DFT results

DFT-r2SCAN run on hafnium titanium nitride (Hf2TiN) [P63/mmc, No. 194], (10-10)-oriented surface finished: work function Φ = 3.83 eV
r²SCAN+rVV10 run on samarium zirconium sulfide (Sm2ZrS5) [Pnma, No. 62] finished: bulk modulus = 91 GPa
DFT-PBEsol run on pyrite-type FeTe2 [Pa-3] finished: shear modulus = 89 GPa, tensile modulus = 213 GPa
DFT-r2SCAN run on V7Ga intermetallic [I4/mmm, No. 139] finished: highest magnetic moment on any atom = 1.03 μ_B, saturation magnetic polarisation Js = 0.00 T, magnitude of the spin polarization at the Fermi level = 0.00 %, FM stabilisation energy against the most favourable competing order = -32 meV per magnetic atom
r²SCANh run on Ag16Cu8AsP7S32 [I-4] finished: average volume per atom = 20.1 Å^3/atom
DFT-r2SCAN run on strontium indium ruthenium oxide (Sr2InRuO6) [P21/c, No. 14] finished: net magnetization = 0.00 μB per atom
DFT-HSE06 run on 4H-germanium finished: calculated lowest direct bandgap = 0.55 eV, bandgap calculated with spin–orbit coupling (SOC) = 0.45 eV
G0W0 with spin-orbit coupling run on cubic double perovskite strontium aluminum niobate finished: calculated Eg = 5.07 eV
the study of adsorption in BEEF-vdW (on RPBE's structures) run on PrHfPd6 intermetallic [P4/mmm, No. 123], (112)-oriented surface, slab: large finished: BEEF-vdW ensemble spread of the H* binding energy = 0.10 eV, BEEF-vdW ensemble spread of the N* binding energy = 0.22 eV, BEEF-vdW ensemble standard deviation of E_ads(H) − E_ads(N) = 0.19 eV
DFT-r2SCAN run on Pt3Tl2 intermetallic [P63/mmc, No. 194], (0001)-oriented surface finished: work function Φ = 4.22 eV
the study of a defect (r²SCAN, against HSE06's band edges) run on bismuth niobium oxide (Bi3NbO7) [C2221, No. 20], Mg on the Bi site (Mg_Bi) finished: ΔEf of the defect at midgap under optimal growth conditions for its formation = -0.01 eV
DFT-r2SCAN run on Ta3MnRu4 [P4/mmm] finished: net magnetization = 0.62 μB per atom
DFT-r2SCAN run on strontium gallium arsenide (SrGa2As2) [P2/m, No. 10] finished: optical dielectric constant calculated with r2SCAN = 11.51
DFT-r2SCAN run on Ba3Cr2O8 (barium chromate(V)) [R-3m, No. 166] (remark: the magnetic order is undecided) finished: net magnetization = 0.00 μB per atom
G0W0@r²SCAN (with r²SCAN's spin-orbit coupling added) run on Ag2HgGeTeS3 [Cm, No. 8] finished: calculated Eg^dir (G0W0+SOC) = 0.88 eV, calculated energy difference between the lowest direct and fundamental quasiparticle gaps (G₀W₀ including spin–orbit coupling) = 0.06 eV
DFT-r2SCAN run on Hf3CSb [Cmcm] finished: net magnetization = 0.00 μB per atom
DFT-r2SCAN run on ordered Mg0.25Cd0.75S [P-43m, No. 215] finished: crystal density = 4.13 g/cm³, energy above the lowest-energy combination of other phases = 10 meV atom⁻¹, atomization energy per atom = 3.10 eV atom⁻¹
DFT-r2SCAN run on GdCrO3 (gadolinium chromite) [Pnma, No. 62], (100)-oriented surface finished: H adsorption energy at an anion site = -0.25 eV
DFT-r2SCAN run on NiCuZn2 [P4/mmm] finished: current spin polarization (I_maj − I_min)/(I_maj + I_min) = 0.00 %, minimum directional plasma frequency = 6.60 eV, maximum plasma frequency over all directions = 8.75 eV, product of bulk resistivity and electron mean free path = 8.2 10⁻¹⁶ Ω m², resistivity times electron mean free path along the axis where the product is smallest = 6.6 10⁻¹⁶ Ω m², highest ρλ among the transport axes = 9.3 10⁻¹⁶ Ω m²
r²SCANh run on Zn2Sn2SbP3 [C2] finished: formation energy = -0.21 eV atom⁻¹
r²SCAN (on a learned potential's structures, which DFT didn't relax again where its forces were small, with any size correction from that potential's own relaxations) run on gurimite (barium orthovanadate) finished: diffusion barrier of interstitial hydrogen along the most favourable path = 0.363 eV
DFT-r2SCAN run on Y12Co5Ga intermetallic [Immm, No. 71] finished: average volume per atom = 24.5 Å^3/atom
DFT-r2SCAN run on Mg3CuGa3 [C2/m] finished: net magnetization = 0.00 μB per atom
DFT-r2SCAN run on yttrium osmium boride (YOsB2) [Pnma, No. 62] finished: shear modulus = 136 GPa, tensile modulus = 338 GPa
DFT-r2SCAN run on Er2RuZn3 [R-3m] (remark: 4f moments left out) finished: net magnetization = 0.00 μB per atom
DFT-r2SCAN run on DyTl [Pm-3m] finished: average volume per atom = 26.7 Å^3/atom [measured: volume 26.22 Å³/atom (diffraction)]
the study of a molecule's splitting in DFT (r²SCAN, on a path from the gas that only a learned potential relaxed) run on LaMg3Ag2 intermetallic [P6/mmm, No. 191], (30-31)-oriented surface (remark: on (30−31)) finished: r2SCAN activation energy for H2 dissociation from the gas phase = 0 eV
DFT-r2SCAN run on nickel iron sulfide (NiFeS4) [P21/c, No. 14], (010)-oriented surface finished: VBM depth below vacuum = 4.71 eV
DFT-r2SCAN run on scheelite-type BaWO4 [I41/a] finished: optical dielectric constant calculated with r2SCAN = 3.27
DFT-r2SCAN run on Ba6Ir intermetallic [Pnma, No. 62] finished: bulk modulus = 9 GPa
an estimate of Ce³⁺'s light (r²SCAN+U ΔSCF and a learned potential's force constants) run on Sr2PoO [P4/nmm, No. 129] finished: estimated ΔE_Stokes(Ce³⁺) = 0.20 eV, est. emission FWHM per band (Ce³⁺ doublet, 300 K) = 179 meV
DFT-r2SCAN run on iridium germanide (Ir3Ge4) [C2/m, No. 12], (001)-oriented surface finished: H2O adsorption energy using the regularized-restored SCAN (r²SCAN) functional = -0.49 eV